With r2SCAN+U, we obtain for monoclinic V$_{2}$O$_{3}$ a cell volume per atom of 10.1 Å3/atom. In experiments on V2O3 (C2/c), the volume is 10.01 Å³/atom (diffraction).
Calculations on Ni$_{3}$Ga$_{2}$Al in P6/mmm, No. 191 with r²SCAN yield a cell volume per atom of 13.8 Å3/atom.
Calculations on Cs$_{2}$S$_{8}$O$_{25}$ in P$\bar{1}$, No. 2 with r2SCAN+rVV10 yield a cell volume per atom of 15.7 Å3/atom.
Calculations on Ti$_{5}$ON$_{4}$ in Immm, No. 71 with r²SCAN yield a cell volume per atom of 9.5 Å3/atom.
With HSE06, we obtain for Ba2ZrTiO6 in Fm-3m a cell volume per atom of 13.6 Å3/atom.
Calculations on KLaMgTeO$_{6}$ in Pc, No. 7 with r²SCAN yield a cell volume per atom of 12.5 Å3/atom.
With r2SCAN+rVV10, we obtain for Ba$_{4}$LaSbSe$_{4}$ in I4/m, No. 87 a cell volume per atom of 35.9 Å3/atom.
With r²SCAN, we obtain for BeAl2SnN4 in Pmn21 a cell volume per atom of 10.7 Å3/atom.
Calculations on Hf$_{2}$O$_{3}$Te in P2$_{1}$/c, No. 14 with r2SCAN+rVV10 yield a cell volume per atom of 15.6 Å3/atom.
Calculations on CaSnF6 in P-31c with r2SCAN+rVV10 yield a cell volume per atom of 14.7 Å3/atom.
Calculations on KTaN$_{2}$ in R$\bar{3}$m, No. 166 with r²SCAN yield a cell volume per atom of 13.7 Å3/atom.
Calculations on Sr$_{7}$Pb$_{2}$Ta$_{2}$N$_{6}$ in C2, No. 5 with r2SCANh yield a cell volume per atom of 23.6 Å3/atom.
Calculations on Ba$_{3}$Pd$_{2}$ in P6$_{3}$/mmc, No. 194 with PBEsol yield a cell volume per atom of 33.9 Å3/atom.
With r2SCAN+U, we obtain for YBi$_{3}$O$_{6}$ in P$\bar{1}$, No. 2 a cell volume per atom of 16.6 Å3/atom.
With r²SCAN, we obtain for KMnAs$_{4}$ in C2, No. 5 a cell volume per atom of 29.1 Å3/atom.
Calculations on C14 W$_{2}$Co$_{3}$Si with r²SCAN yield a cell volume per atom of 11.8 Å3/atom.